Calculated properties

crystal, space group, case, functional, remark, result, lab value
VCo3, P63/mmc, +3% biaxial strain in the (0001) plane, HISS, -, DOS near EF (about ±0.4 eV) 0.287 states/eV per atom, -
Zn2GeVP4, I-4, on the lattice of Zn2GeSiP4, PBEsol+DMFT, -, max. long-lived d moment (PM state) 0.998 μ_B; largest instantaneous d-shell moment m_inst 2.009 μ_B; quasiparticle mass enhancement factor m*/mb 2.090, -
ordered GaTe0.5Se0.5, P6_3mc, -0.8% biaxial strain in the (0001) plane, rev-vdW-DF2, without LO-TO splitting, highest phonon wavenumber at q = 0 (without LO–TO splitting) 285 1/cm, -
ordered Al0.5Ga0.5Te, Cm, -, LDA, doubtful, effective mass of electrons 0.27 m₀, -
Ag3GeF7, R3m, -3% uniaxial strain along [11-20], r²SCAN, -, calculated min. direct gap 1.231 eV, -
Nb2P3, Cmcm, -, GGA-PBEsol, -, cell volume per atom 16 A^3/atom, -
Zn3Sr2BaO6, C2, -, r²SCAN, -, calculated Eg 2.7 eV, -
B2 GaRu, Pm-3m, "+1.5% biaxial strain in the (001) plane, other dimensions held", GGA-PBEsol, -, frequency of the lowest Γ-point optical mode (negative values denote imaginary frequencies) 205.2 1/cm, -
MnCsC3N3, Fm-3m, -, MN15-L, -, DOS near EF (about ±0.4 eV) 0.212 states/eV per atom; spin polarization ratio near the Fermi energy -100 %; largest on-site spin moment 1.784 μ_B, -
Sn4Cu4La3, I-43m, -, MS1, -, reflectivity R(λ = 589 nm) 60.51 %; real part of the complex refractive index at 589 nm 2.769; k (589 nm) 3.720; real part of the complex refractive index at 193 nm 0.998; k (193 nm) 1.936, -
InCuTe2, Pmn2_1, +3% biaxial strain in the (001) plane, MS1, -, calculated Eg 0.0 eV, unstrained InCuTe2 (I-42d): band gap = 1.06 eV
Ni2LaAsN, Cmcm, +4.5% shear strain between [001] and [010], PET-OMat-S (machine-learned potential), -, E(ε) − E(0) 6.023 meV per atom; shear stress τ 2.947 GPa, -
La3MgO, Pm-3m, +2% uniaxial strain along [001], rSCAN, -, DOS near EF (about ±0.2 eV) 0.738 states/eV per atom, -
Pb7Nb10, P-31m, -, r2SCAN+SOC, -, DOS near EF (about ±0.4 eV) 0.601 states/eV per atom, -
GaRuO3, R-3, -, PBEsol+DMFT, -, max. long-lived d moment (PM state) 0.652 μ_B; largest instantaneous d-shell moment m_inst 1.390 μ_B; quasiparticle mass enhancement factor m*/mb 2.042, -
C8H20AuF6N4P, C2/m, at 3 GPa, rVV10, -, calculated Eg 3.2 eV, -